We ran HSE06@PBE on tetragonal rutile stannic oxide (1 1 0) (13.5 Å slab) and found that its theoretical minimum direct energy gap is 2.375 eV. When bulk SnO2 (P42/mnm) is measured, the band gap is 3.6 eV (bulk).
When a Cd substitutional on Li (next to 4 Bi and 4 Li) in cubic lithium bismuthide (sublattice concentration 1/24) is calculated with DFT (PBEsol), the cell parameter a is 6.713 Å, the mean dopant-site bond length (CN = 8) is 2.982 Å and the ΔV$_{atom}$/V$_{atom}$ is 2.788 %.
We ran DFT (PBE) on a Sn substitutional on Al (site 1 of 3) in GaAlAs$_{2}$ (P1) (sublattice concentration 1/6) and found that its cell parameter a is 4.103 Å, its lattice constant b is 7.117 Å, its cell length c is 10.83 Å, its mean dopant-site bond length (CN = 4) is 2.668 Å and its ΔV$_{atom}$/V$_{atom}$ is 3.314 %.
When the (110) surface of CoNiGeSi (P4mm) (8.9 Å film) is calculated with PET-OMat-S (machine-learned potential), the surface energy is 0.95 J/m².
When a sheet of Hf2ReS3Se3 is calculated with DFT (PBEsol) (remark: doubtful), the work function is 5.59 eV.
When a N substitutional on O (next to 2 Mg and 2 Ti) in MgZrTiO$_{5}$ (Amm2) (doped with 5% nitrogen) is calculated with DFT (PBEsol), the total spin magnetic moment of the cell is 0.999 Bohr magnetons and the maximum local spin moment is 0.468 Bohr magnetons.
When 3C-aluminum nitride (1 1 0) (9.3 Å slab) is calculated with DFT-LDA, the E$_{vac}$ − E$_{CBM}$ is 3.40 eV. In experiments on AlN (P63mc), the electron affinity is 1.9 eV.
We ran DFT-LDA on InAl3AsBi3 (Cm) (remark: doubtful: it includes the strain energy of another functional's geometry) and found that its formation energy per atom is -0.06 eV atom⁻¹.
We ran MACE-MPA-0 (machine-learned potential) on a neutral W monovacancy (14-fold site) in NbW$_{2}$Mo$_{2}$ (I4mm) (25-atom cell, chemical potentials of the pure elements) and found that its defect formation enthalpy ΔH$_{f}$ is 3.13 eV.
When a nanosheet of CdI2-type hafnium disulphide (1-layer) is calculated with hybrid DFT (HSE06), the E$_{vac}$ − E$_{CBM}$ is 4.90 eV.
When Mg$_{2}$SnSiN$_{4}$ (Pm) is calculated with DFT (PBE), the ΔE$_{mix}$ vs. P3m1 MgSiN$_{2}$ and P3m1 MgSnN$_{2}$ is -4.297 meV per atom.
We ran DFT (PBEsol) on Mn$_{3}$Pt (10-10) (P6$_{3}$/mmc) (8.9 Å slab) (remark: doubtful) and found that its density of states at the Fermi level is 0.864 states/eV per atom.
We ran HSE06@PBE on a (1 1 1)-oriented surface of Cs$_{2}$SeBr$_{6}$ (cesium hexabromoselenate) (Fm-3m) (18.5 Å slab) and found that its E$_{vac}$ − E$_{CBM}$ is 3.99 eV.
We ran DFT (PBEsol) on a (110) slab of GaP (gallium(III) phosphide) (t ≈ 8 Å, outermost P atoms replaced with As) and found that its E$_{vac}$ − E$_{CBM}$ is 4.09 eV.
When a nanosheet of WMoS$_{2}$Te$_{2}$ (Cm) (1-layer) is calculated with DFT-LDA, the VBM depth below vacuum is 5.21 eV.
We ran DFT (PBE) on Mg$_{2}$SnGeO$_{6}$ (R3) and found that its isotropic shear modulus μ (Hill approximation) is 85.10 GPa, its E$_{Hill}$ is 215.9 GPa, its highest Γ-point phonon frequency of the simulation cell is 635.2 cm⁻¹, its ΔE$_{mix}$ vs. R32 MgGeO$_{3}$ and R32 MgSnO$_{3}$ is 0.021 meV per atom, its isotropic Poisson ratio (VRH) is 0.268 and its longitudinal wave velocity of the polycrystalline aggregate is 7.208 km s⁻¹.
We ran PET-OMat-S (machine-learned potential) on neutral antisite C on the N sublattice in HfWCN (P3m1) (36-atom cell, chemical potentials of the pure elements) and found that its defect formation enthalpy ΔH$_{f}$ is 1.76 eV.
We ran DFT (PBEsol) on a B substitutional on Si in rutile-type silicon dioxide (sublattice concentration 1/8) and found that its theoretical largest spacing between adjacent energy levels near the Fermi level is 5.024 eV and its theoretical energy gap between occupied and unoccupied states is 0.000 eV. As measured, undoped SiO2 (P42/mnm) has an optical gap of 8.75 eV (single crystal, 290 K, optical absorption threshold).
We ran DFT (r2SCAN) on YScTa$_{2}$O$_{8}$ (P2) and found that its crystal density is 7.054 g/cm^3, its mean nearest-neighbour distance is 1.968 Å, its cell parameter a is 4.973 Å, its lattice constant b is 5.685 Å, its cell length c is 5.201 Å and its angle between the a and c axes of the conventional cell is 93.25 °.
When Cu$_{2}$ClBr (0 1 0) (Pmc2$_{1}$) (13.2 Å slab) is calculated with DFT-LDA, the theoretical band gap E$_{g}$ is 0.99 eV.
We ran DFT (r2SCAN) on L12 Fe$_{3}$Pt (1 1 1) (Pm-3m) (6.4 Å slab) and found that its net magnetization is 2.32 μB per atom.
When Ga$_{2}$SeS (1 1 0) (Pmn2$_{1}$) (10.4 Å slab) is calculated with PBE0@PBE, the E$_{vac}$ − E$_{CBM}$ is 3.51 eV.
We ran DFT (r2SCAN) on MoSi2-type Hf$_{2}$Cu (biaxially strained by -0.8% in the (001) plane) and found that its density of states within about 0.4 eV of the Fermi energy is 0.500 states/eV per atom.
We ran rev-vdW-DF2 on the (100) surface of PtCu2 (I4/mmm) (5.5 Å film) and found that its density of states within about 0.2 eV of the Fermi energy is 0.733 states/eV per atom.
When Li$_{2}$MnCoAs$_{2}$ (0 0 1) (P-4m2) (6.2 Å slab) is calculated with DFT (PBE) (remark: doubtful), the density of states within about 0.2 eV of the Fermi energy is 0.542 states/eV per atom, the spin polarisation in the vicinity of the Fermi level is -20.71 % and the maximum local spin moment is 2.271 Bohr magnetons.
When the neutral W self-interstitial in W$_{2}$SeTe$_{3}$ (P3m1) (24-atom cell, chemical potentials of the pure elements) is calculated with MACE-MPA-0 (machine-learned potential) (remark: doubtful: it includes the strain energy of another functional's geometry), the defect formation enthalpy ΔH$_{f}$ is 3.34 eV.
When a (110) slab of PbSnTe$_{2}$ (roughly 10 Å in thickness, a {100} face of the cubic parent, outermost tin substituted with germanium) is calculated with HSE06@PBE, the E$_{vac}$ − E$_{CBM}$ is 4.00 eV.
We ran PBE+D4 on a neutral Al vacancy (6-fold site) in theta-Al2O3 (C2/m) (30-atom cell, Al-rich) (remark: doubtful: it includes the strain energy of another functional's geometry) and found that its defect formation enthalpy ΔH$_{f}$ is 12.52 eV.
When Ba$_{3}$C (P6$_{3}$/mcm) is calculated with DFT (PBE), the density of states within about 0.4 eV of the Fermi energy is 0.969 states/eV per atom.
When a (1 1 0)-oriented surface of InSb (indium(III) antimonide) (11.7 Å slab) is calculated with SevenNet-0 (machine-learned potential), the surface energy is 0.32 J/m².
When SnGe$_{2}$SeTe$_{2}$ (P3m1) is calculated with DFT (PBEsol), the formation energy per atom is -0.19 eV atom⁻¹.
We ran DFT (PBE) on In$_{4}$As$_{3}$P (P-43m) and found that its formation energy per atom is -0.25 eV atom⁻¹.